First-principles data

rev-vdW-DF2 gives Zr3HfO8 (space group Pmm2) (+1.5% shear strain between [100] and [010]) a conduction-band effective mass of 0.81 m₀.
SevenNet-0 (machine-learned potential) gives V3CdN2 (space group P63/mmc) a lowest zone-center optical phonon frequency (negative if imaginary) of 22.51 1/cm.
evGW0@r²SCAN predicts that O8SSeTe2 (space group Cm) ([010] axis strained uniaxially by +0.5%) has a theoretical bandgap of 4.70 eV.
BEEF-vdW predicts that N (space group C2/c) (at 2 GPa) (remark: doubtful) has a hole effective mass (harmonic mean over directions) of 4.191 m₀.
DFT-PBEsol gives Bi2CoFeO8 (space group Cmmm) (at 3 GPa) a theoretical bandgap of 0.00 eV.
WC gives N2SrZr (space group R-3m) a theoretical minimum direct energy gap of 0.709 eV.
DFT-r2SCAN gives Ba2MgO6Se (space group Fm-3m) ((001) in-plane biaxial strain of +2.4%, no out-of-plane cell relaxation) a theoretical minimum direct energy gap of 1.162 eV.
GFN1-xTB (tight binding) predicts that ordered AlP0.5As0.5 (space group P-4m2) (remark: without LO-TO splitting) has a highest-frequency Γ mode without LO–TO splitting of 389 1/cm.
DFT-r2SCAN predicts that CoH5La (space group Immm) (at 4 GPa) has an electronic density of states near the Fermi level (within about 0.2 eV) of 0.099 states/eV per atom.
DFT-HSE06 predicts that Co4Sc5Si (space group P4/mmm) has an incompressibility of 86 GPa.
MEAM (force field) gives rock-salt AlN ([110] axis strained uniaxially by -3%) a strain energy per atom of 13.93 meV/atom and a uniaxial stress (tension positive) of -17.95 GPa.
DFT-r2SCAN predicts that AsB4N2Sb (space group P-4m2) has a mean atomic volume of 10.5 Å3/atom.
DFT-r2SCAN gives GeSc2Se (space group C2/c) a ΔH_f of -1.44 eV atom⁻¹.
rVV10 predicts that H8N2S2Si4 (space group C2/c) ((100) biaxial strain, ε = -3%) has a theoretical minimum direct energy gap of 3.354 eV.
PET-OMat-S (machine-learned potential) predicts that CoPd5 (space group R32) has a lowest zone-center optical phonon frequency (negative if imaginary) of 75.31 1/cm.
PET-MAD-S 1.6 (machine-learned potential) gives Cd6SSe2Te3 (space group C2/m) a lowest zone-center optical phonon frequency (negative if imaginary) of 32.25 1/cm.
DFT-r2SCAN gives Rh4Y3Zr (space group P4/mmm) ((001) biaxial strain, ε = +1%) (remark: doubtful: the k-mesh, or the interpolation on it, may be too coarse) an electronic density of states near the Fermi level (within about 0.2 eV) of 0.524 states/eV per atom.
EAM (force field) gives Co2Fe5Ni5 (space group C2/m) (remark: doubtful: it relaxed to a cell whose proportions differ from the given one's by over 8%) an incompressibility of 146 GPa.
r²SCAN+D3(BJ) gives C8H6Br4 (space group P-1) (at 2 GPa) a mean atomic volume of 12.9 Å3/atom. In experiments on C8H6Br4 (P-1) at ambient pressure, the volume is 14.70 Å³/atom (100 K, diffraction).
MACE-MPA-0 (machine-learned potential) gives Co2MgSn (space group P4/mmm) an elastic constant C44 of 80.96 GPa, a Poisson's ratio from the Hill-averaged bulk and shear moduli of 0.263, an aggregate compressional wave velocity V_P of 5.050 km s⁻¹, a v_t (polycrystal) of 2.864 km s⁻¹ and an elastic Debye temperature θ_D of 391.6 K.
GW (G0W0 from r²SCAN) gives GeIn2O6Zn (space group R3) a theoretical bandgap of 3.33 eV.
DFT-HSE06 gives GaN2Ti3 (space group P63/mmc) (at 7.5 GPa) an electronic density of states near the Fermi level (within about 0.4 eV) of 0.371 states/eV per atom.
DFT-r2SCAN predicts that ordered Sn0.5Ge0.5Se (space group Pmn21) ([100] axis strained uniaxially by -0.5%) has a conduction-band effective mass of 0.33 m₀.
revTPSS gives Cd3Mg2S3Te2 (space group R3m) a theoretical bandgap of 0.36 eV.